Simulation summary

| formula | space group | experimental value | functional | volume [Å³/atom] |
|---|---|---|---|---|
| Cs3Ba2NpSe6 | C2/m | - | r2SCAN+rVV10 | 37.2 |
| InAu2Cu2 | C2/m | - | r2SCAN | 15.9 |
| Al2Ag5 | C2/m | - | r2SCAN | 16.6 |
| C7H5NO5 | P-1 | volume 10.21 Å³/atom (298 K, diffraction) | r2SCAN+rVV10 | 9.4 |
| HfRh2Ba3O9 | P-3m1 | - | r2SCAN | 13.3 |
| RbGeI3 | P212121 | RbGeI3 (Pm-3m): volume 43.07 Å³/atom (diffraction) | r2SCAN+rVV10 | 38.2 |
| AmClF | P4/nmm | - | r2SCAN | 19.7 |
| Ir4InSe8 | F-43m | - | r2SCAN | 23.1 |
| SnFe6La12 | Im-3 | - | r2SCAN | 28.9 |
| In3CoMg2 | P63/mmc | - | r2SCAN | 20.8 |
| C8H10ClN3O2 | P-1 | volume 9.83 Å³/atom (100 K, diffraction) | r2SCAN+rVV10 | 9.5 |
| Sn3Pt2PdYbCe2 | Amm2 | - | r2SCAN | 22.6 |
| Li2Pb5Cl12 | C2/m | - | r2SCAN+rVV10 | 27.0 |
| In4Au4Mg3 | Immm | - | r2SCAN | 20.7 |
| SrMgS2O8 | R-3 | - | r2SCAN | 11.8 |
| MnRh2Ge | P4/mmm | - | r2SCAN | 13.9 |
| NbBr3Cl | C2/m | - | r2SCAN+rVV10 | 27.6 |
| Ga3Mn3V2 | Immm | - | r2SCAN | 14.1 |
| Rb2KPaS4 | P2/m | - | r2SCAN+rVV10 | 30.0 |
| Hg(ClO4)2·6H2O | P-3m1 | - | r2SCAN+rVV10 | 9.6 |
| NaHg(SO4)F | C2/c | - | r2SCAN | 13.9 |
| Sn5In2Mg | Imm2 | - | r2SCAN | 26.2 |
| Sn5La8Sb | I-4 | - | r2SCAN | 33.9 |
| Zn9Mg2Ba | R-3m | - | r2SCAN | 17.7 |
| GaIr4Ta3 | Pmmm | - | r2SCAN | 15.5 |
| GaAu3Mg | Pmmn | - | r2SCAN | 18.2 |
| Au7Pd2Mg2 | Immm | - | r2SCAN | 17.7 |
| NbCoNiAl | F-43m | - | r2SCAN | 13.2 |
| PdIrCo2 | R-3m | - | r2SCAN | 13.0 |
| Pd2Rh5Fe | I4/mmm | - | r2SCAN | 13.9 |
| CuNa4O3 | Cc | - | r2SCAN | 14.4 |
| TiTa2Mo | P4/mmm | - | r2SCAN | 17.1 |